DFT results

At the HSE06 hybrid DFT level, HfPd2Cu (#139) shows a theoretical E_g of 0.00 eV.
According to MACE-MPA-0 (machine-learned potential), Mn2GeAl (#123) (remark: without LO-TO splitting) has a top zone-centre optical mode of 273 1/cm.
According to MACE-MPA-0+D3(BJ) (machine-learned potential), LaSc3S6 (#44) has a wavenumber of the lowest-lying optical phonon at the Brillouin zone centre (negative if imaginary) of -69.95 1/cm.
At the EAM (force field) level, Ti4PtNiAl6 (#44) shows an average volume per atom of 16.3 A^3/atom.
According to r²SCAN+rVV10, Zr3Au (#123) has a near-Fermi-level density of states (DOS, window half-width ≈ 0.2 eV) of 0.733 states/eV per atom and an average v_F of 2.940 10⁵ m/s.
At the r2SCAN meta-GGA level, CrGaAl2 (#139) shows a near-Fermi-level density of states (DOS, window half-width ≈ 0.4 eV) of 0.280 states/eV per atom and a highest spin magnetic moment among all atomic sites of 2.630 Bohr magnetons.
At the HSE06+D3(BJ) level, C2Br3N (#14) (at a pressure of 1.5 GPa) shows an electron effective mass of 2.05 m0.
According to HSE06 hybrid DFT, CSi5 (R32) has a theoretical E_g of 0.89 eV.
At the GGA-PBEsol level, V3IrN (Pm-3m) shows a Poisson's ratio from the Hill-averaged bulk and shear moduli of 0.298, a longitudinal sound speed in the polycrystalline material of 6.747 km s⁻¹, a S-wave velocity of the polycrystalline material of 3.618 km s⁻¹ and a θ_D from elastic constants of 531.2 K.
According to PET-OMat-S (machine-learned potential), Ir3Se2Te4 (#12) ([100] axis strained uniaxially by -1.5%) has an E_strained − E_unstrained of 2.209 meV per atom and a uniaxial stress (+ tensile, − compressive) of -2.019 GPa.
According to GGA-PBEsol, TaVP2O10 (#99) has an absorption edge at α = 10 μm⁻¹ of 2.189 eV, a R(589 nm) of 21.00 %, a 589 nm refractive index of 2.612, an absorption index k at 589 nm of 0.421, a 193 nm refractive index of 1.534 and an absorption index k at 193 nm of 1.107.
According to GGA-PBEsol, SrHOCl (#186) (under biaxial strain of +1.5% in the (11-20) plane) has a theoretical E_g of 4.90 eV.
According to DFT-LDA, Mg4PdZn2 (#166) has a theoretical E_g of 0.00 eV.
According to SevenNet-l3i5 (machine-learned potential), Rh3PtCu3 (#160) has a G_H of 68.58 GPa, a Young's modulus (Voigt–Reuss–Hill average) of 185.8 GPa, an elastic tensor component C11 of 343.0 GPa, an elastic tensor component C12 of 176.4 GPa, an elastic tensor component C13 of 141.7 GPa and an elastic tensor component C33 of 315.6 GPa.
At the SCAN level, Bi4Ge3O12 (#139) ([110] axis strained uniaxially by +4.5%) shows a 50th-percentile optical transition energy of 6.623 eV.
At the rVV10 level, SiCl4 (I-43m) shows an electron effective mass of 0.70 m0.
At the vdW-DF2 level, C16H22Br6F2As2Sn (#2) shows an average volume per atom of 14.5 A^3/atom.
According to DFT-LDA, Ga4Al3As7 (P1) has an average volume per atom of 22.5 A^3/atom.
According to HSE06 hybrid DFT, Cu3AgGa2Al2Te8 (#5) (under biaxial strain of -0.8% in the (001) plane) has an average volume per atom of 28.3 A^3/atom.
According to GGA-PBEsol, Cd5ZnS3Se3 (#156) has an average volume per atom of 25.5 A^3/atom.
According to r²SCAN+D4+SOC, Al5GaN5As (#1) has an average volume per atom of 12.1 A^3/atom.
At the HSE06 hybrid DFT level, Pb2SnCdTe4 (R-3m) (remark: doubtful: it includes the strain energy of another functional's geometry) shows an enthalpy of formation of -0.39 eV per atom.
According to PET-MAD-S 1.6 (machine-learned potential), ZrTiGeSi3 (C2) (+3.6% uniaxial strain along [001]) has an average volume per atom of 16.1 A^3/atom.
At the GGA-PBEsol level, Mg2Zn5S7 (R3m) shows a K_0 of 71 GPa.
At the DFT-LDA level, antifluorite Mg2Pb shows an average volume per atom of 26.1 A^3/atom. Experimentally, Mg2Pb (Fm-3m) has a volume of 26.62 Å³/atom (diffraction).
According to GGA-PBEsol, La5CoSn (#123) (under biaxial strain of -3.6% in the (001) plane) has an average volume per atom of 27.0 A^3/atom.
According to SevenNet-0 (machine-learned potential), Al4B2As5Sb (P3m1) has a wavenumber of the lowest-lying optical phonon at the Brillouin zone centre (negative if imaginary) of 33.74 1/cm.
According to r2SCAN meta-GGA, Sr3SiN3 (#148) (remark: doubtful: the gap is so narrow that the bands may be inverted) has an orientationally averaged effective hole mass (harmonic average) of 0.577 m0.
According to HSE06+D3, HfSn2SSe5 (#156) has an average volume per atom of 25.9 A^3/atom.
According to GAM, MgLa2ZrO6 (#148) (under biaxial strain of +1% in the (0001) plane) has an average volume per atom of 13.9 A^3/atom.
At the G0W0+BSE level, B8 BaO ((11-20)-plane biaxial strain: -2.4%, cell clamped out of plane) shows a R(589 nm) of 14.41 % and a 589 nm refractive index of 2.224. When unstrained BaO (Fm-3m) is measured, the refractive index is 1.9 (300 K, over 400-700 nm).
At the r2SCAN meta-GGA level, MgBr2 (#225) shows an average volume per atom of 26.1 A^3/atom.